Calculated properties

orthorhombic molybdenum ditelluride by r2SCAN+rVV10 -> degree of current spin polarization (negative when minority-spin dominated) 0.0 %, rms electron velocity at the Fermi level 2.19 10⁵ m/s, smallest principal plasma frequency 0.85 eV, resistivity scaling figure of merit ρ<sub>0</sub> × λ 112.1 10⁻¹⁶ Ω m², ρ<sub>0λ</sub> along the optimal transport axis 98.6 10⁻¹⁶ Ω m², ρ × λ (worst-case axis) 138.5 10⁻¹⁶ Ω m²
CoCu2Be2 in I4/mmm by isotropic Eliashberg theory in PBEsol -> superconducting transition temperature from isotropic Eliashberg theory 0.0 K
LaScSiH in I4/mmm by r2SCAN meta-GGA -> r2SCAN square-wire resistivity ρ (w = 8 nm, T = 300 K) 45.2 μΩ·cm
Sr2ZnBeF8 in P21 by DD-r2SCANH with spin-orbit coupling -> DD-r2SCANH minimum direct gap minus fundamental gap 0.00 eV
In2Sn2Te3 in R-3m by r2SCAN+rVV10 -> theoretical density 6.44 g/cm3, cohesive energy 3.10 eV per atom, DOS at the Fermi level 0.097 per eV per atom
BeCaC in P4/nmm, tetragonal by r2SCAN+rVV10 -> enthalpy of formation -0.12 eV per atom
HgMg<sub>2</sub>Ba<sub>2</sub> in I4/mmm, tetragonal by r2SCAN meta-GGA -> cell volume per atom 37.8 Å³ per atom
ZnNa<sub>2</sub>H<sub>4</sub> in I4/mmm, tetragonal by the Bethe-Salpeter equation (on r2SCAN's bands) -> BSE-calculated electron–hole binding energy of the lowest-lying spin-singlet exciton 0.324 eV, splitting between the lowest singlet and the first non-dark singlet 0.000 meV, ΔE<sub>ST</sub> 407.4 meV
ZnPdMgGe in F-43m, cubic by r2SCAN meta-GGA -> theoretical density 7.07 g/cm3, energy relative to competing phases 237 meV per atom, cohesive energy 2.98 eV per atom, DOS at the Fermi level 0.32 per eV per atom
SnZrTe in P4/nmm, tetragonal, element: Te by PBEsol, harmonic -> single-axis r.m.s. vibration amplitude of tellurium at 298 K calculated with the PBEsol functional 0.075 Å
NaOH·H<sub>2</sub>O in Cc, monoclinic by DFT (PBEsol) -> net magnetization 0.00 μB/atom
CrScS<sub>3</sub> in R3c, rhombohedral by r2SCAN+rVV10 -> theoretical density 3.40 g/cm3, cohesive energy 5.00 eV per atom
CdCaO<sub>2</sub> in R-3m, rhombohedral by r2SCAN meta-GGA -> electron effective mass for density of states calculations 0.32 mₑ, lightest principal electron mass 0.32 mₑ, m*<sub>e</sub> along the heaviest axis 0.32 mₑ, energy of the next band above the CBM at the same k-point, relative to the CBM 4.41 eV, valence-band DOS effective mass 2.60 mₑ, smallest principal effective mass of holes 0.92 mₑ
Rb3BiO4 in R3c, temperature: 300 by Boltzmann equation in PET-MAD, on a structure that the potential relaxed and DFT didn't -> fractional contribution of the wave-like channel to κ<sub>ph</sub> at T = 300 K from the BTE using a machine-learning potential (MLP) 32 %, 4-phonon scattering normalised by total scattering for heat-transporting modes at 300 K (phonon Boltzmann equation, MLFF) 19 %, thermal-conductivity-weighted median phonon mean free path at 300 K from the BTE with a machine-learning interatomic potential 4.9 nm
BaSrZn in I4mm by DFT (PBE) -> theoretical density 3.98 g/cm3, energy relative to competing phases 3 meV per atom, cohesive energy 1.67 eV per atom, DOS at the Fermi level 1.01 per eV per atom
uranyl metavanadate (UV<sub>2</sub>O<sub>8</sub>) in C2/m, monoclinic, spin-restricted by r2SCAN+rVV10 -> cell volume per atom 12.7 Å³ per atom [experimental value: UV2O8 (Pnma): volume 15.90 Å³/atom (diffraction)]
K<sub>2</sub>SeO<sub>3</sub> in P-3, trigonal by r2SCAN meta-GGA -> enthalpy of formation -1.60 eV per atom [experimental value: K2SeO3 (phase not stated): formation enthalpy -982 kJ/mol (298 K)]
sodium tungstate (Na<sub>2</sub>WO<sub>4</sub>) in C2/c, monoclinic by HSE06 hybrid DFT -> calculated E<sub>g</sub>^dir 5.57 eV
Pd<sub>2</sub>CaAs<sub>2</sub> in I4/mmm, tetragonal by r2SCAN meta-GGA -> intrinsic resistivity at 300 K 26.6 μΩ·cm
PdB in Fm-3m, cubic by r2SCAN meta-GGA -> cell volume per atom 11.2 Å³ per atom
rhombohedral copper iodide in R-3m, rhombohedral by optB86b-vdW -> calculated band gap E<sub>g</sub> 1.56 eV [experimental value: CuI (sphalerite, F-43m): band gap 2.95 eV (298 K, direct)]
LiZnGa in P-6m2, wavelength: 300, thickness: 10 by DFT (PBEsol) -> chroma √(a*² + b*²) 5, flat-surface absorptance averaged over the solar spectrum 27 %, VLT of a 10 nm film 15 %, width of the spectral range with hyperbolic behavior 0.00 eV
Cd<sub>2</sub>IrLa in Cmcm, orthorhombic by DFT (PBEsol) -> net magnetization 0.00 μB/atom
ordered SnTe<sub>0.5</sub>Se<sub>0.5</sub> in P2<sub>1</sub>/m, monoclinic by r2SCAN+rVV10 -> net magnetization 0.00 μB/atom